Calculated properties

crystal & symmetry & system & theory & remark & result & measured \\
\hline
InGa2P3 & P63mc & neutral Ga-on-P antisite (next to 4 Ga), 36-atom cell & r2SCAN+D3(BJ) & doubtful & net spin magnetic moment per cell 0.301 μB; maximum local spin moment 0.025 μB & - \\
GaAs (gallium arsenide) & - & - & PBE+D3(BJ) & doubtful: it includes the strain energy of another functional's geometry & ΔE_f -0.31 eV/atom & formation enthalpy -17 kcal/mol (298 K) \\
Al2GaN3 & P-3m1 & neutral Al-on-N antisite defect (Al_N) (next to 6 Al), 24-atom cell, from the pure elements & DFT-LDA & - & defect formation energy 14.77 eV & - \\
Au3Cu3Sn2 & Amm2 & neutral Au-on-Cu antisite defect (Au_Cu) (11-fold site), 32-atom cell, from the pure elements & PET-OMat-S (machine-learned potential) & doubtful: it relaxed to a cell whose proportions differ from the given one's by over 8% & defect formation energy -0.13 eV & - \\
AlO6Sc3 & R3 & - & SevenNet-0+D3(BJ) (machine-learned potential) & - & elastic stiffness coefficient c44 91.78 GPa; maximum zone-centre vibrational frequency of the computational cell 659.8 cm^-1; Poisson's ratio (Voigt–Reuss–Hill average) 0.303; longitudinal acoustic velocity (polycrystalline average) 8.759 km/s; transverse elastic wave velocity in the polycrystal 4.658 km/s; θ_D from elastic constants 699.8 K & - \\
Ge3N4 & I-43d & Al substituting for Ge, 1 in 12 & DFT (PBE) & doubtful: it includes the strain energy of another functional's geometry & substitution energy E_sub -1.80 eV & - \\
GeSiO4 & I-4 & In substituting for Si, under +2.25% of biaxial strain in the (001) plane, 1 in 4 & hybrid DFT (HSE06) & - & theoretical largest E_g near the Fermi energy 4.706 eV; theoretical highest occupied to lowest unoccupied eigenvalue gap 0.563 eV; net spin magnetic moment per cell 1 μB; maximum local spin moment 0.194 μB & - \\
CdSb2Sn & R3m & (11-20) face, 4.6 Å film & DFT (r2SCAN) & - & ionization potential 5.10 eV & - \\
MoRu & P-6m2 & (11-20) face, 8.2 Å film & DFT (PBEsol) & - & surface energy 2.97 J m⁻² & - \\
AlInP2 & R3m & neutral Al-site vacancy (V_Al) (site 3 of 4), 48-atom cell & r2SCAN+D3(BJ)-ATM & doubtful: the moment doesn't fit the electron count, so bands are partly filled on this k-mesh & net spin magnetic moment per cell 2.749 μB; maximum local spin moment 0.332 μB & - \\
tellurantimony (antimony telluride) & - & isolated sheet, 2 layers & hybrid DFT (HSE06) & - & ionization potential 5.00 eV & - \\
C54 titanium digermanide & Fddd & - & DFT (PBE) & doubtful: it includes the strain energy of another functional's geometry & ΔE_f -0.41 eV/atom & - \\
S3SeSn2 & Pmc21 & isolated sheet, 2 layers & DFT-LDA & doubtful & ionization potential 6.33 eV & - \\
Cd6SSe5 & R3 & neutral S-on-Se antisite (site 2 of 3), 24-atom cell & DFT (r2SCAN) & - & average displacement of first-nearest-neighbor atoms away from the defect site -0.085 Å; maximum host-atom displacement Δr_max 0.087 Å & - \\
HfCoNiSi2 & C2/m & (010) surface, 3.7 Å film & DFT (r2SCAN) & - & density of states within about 0.2 eV of the Fermi energy 0.582 states/eV per atom & - \\
Br4Hf2N4TiZr & Fmm2 & isolated sheet, 2 layers & HSEsol & - & theoretical band gap E_g 2.25 eV & - \\
CGeSi2 & R3m & neutral Ge-site vacancy (V_Ge) (site 1 of 2), 32-atom cell, from the pure elements & DFT-LDA & doubtful: it includes the strain energy of another functional's geometry & defect formation energy -0.64 eV & - \\
Al4Cu & I4/m & - & MACE-MPA-0 (machine-learned potential) & - & cell volume per atom 15.4 Å3/atom & - \\
Al4CuNiPt2 & Amm2 & - & DFT (r2SCAN) & - & density of states within about 0.4 eV of the Fermi energy 0.274 states/eV per atom & - \\
FNSrZn & P4/nmm & (1 0 0) face, 7.3 Å film & AM05 & - & surface energy 0.87 J m⁻² & - \\
Sb2S3 (antimony trisulfide) & R-3m & isolated sheet, 2 layers & r2SCAN+D3(BJ) & - & E_vac − E_CBM 5.03 eV & - \\
As3B4N & P-43m & - & GFN1-xTB (tight binding) & - & cell volume per atom 11.3 Å3/atom & - \\
Ge7Sn3 & Cm & substitutional Sb on the Sn site (Sb_Sn) (next to 2 Ge and 2 Sn), 11.1% Sb & DFT (PBE) & - & lattice parameter a 14.12 Å; unit-cell edge length b 4.270 Å; length of lattice vector c 10.52 Å; mean distance between the dopant and its 4 nearest neighbours 2.776 Å; relative change in mean atomic volume 0.819 % & - \\
AlCu2O4Sc & P-3m1 & substitutional F on the O site (F_O) (next to 1 Cu), 1 in 16 & DFT (PBEsol) & - & lattice parameter a 3.017 Å; length of lattice vector c 11.54 Å; mean dopant–nearest-neighbour distance 1.943 Å; relative change in mean atomic volume 0.386 % & - \\
AlAsBSb & R3m & - & SevenNet-0 (machine-learned potential) & doubtful: it relaxed to a cell whose proportions differ from the given one's by over 8% & bulk elastic modulus 70 GPa & - \\
CoNi2Si6 & Immm & (0 0 1) face, 5.7 Å film & DFT (PBE) & doubtful: it includes the strain energy of another functional's geometry & surface energy 1.46 J m⁻² & - \\
SnPtTe4 & - & (110) film, about 11 Å thick ({100} on the underlying cubic axes) & hybrid DFT (HSE06) & doubtful: this k-mesh is coarse for a metal & E_vac − E_CBM 4.72 eV & - \\
ScAlO3 & R32 & neutral Sc-on-Al antisite, 40-atom cell, from the pure elements & DFT-LDA & doubtful: it includes the strain energy of another functional's geometry & defect formation energy -1.58 eV & - \\
LiZnP (lithium zinc phosphide) & F-43m & (1 1 0) face, 14.2 Å film & r2SCAN+D3(BJ) & - & theoretical band gap E_g 1.33 eV & bulk LiZnP (F-43m): band gap 2.04 eV (direct) \\
t-tellurium & - & (10-11) face, 12.6 Å film & DFT (PBE) & doubtful: the cells may differ in a second way, such as a distortion that only some of them made, so their differences needn't come from the stated change & surface energy 0.26 J m⁻² & - \\
α-germanium monosulfide & - & - & rev-vdW-DF2 & - & cell volume per atom 20.8 Å3/atom & volume 20.48 Å³/atom (diffraction) \\
F2TaTe & P4/mmm & - & DFT (PBEsol) & - & lattice parameter a 4.049 Å; length of lattice vector c 5.340 Å & - \\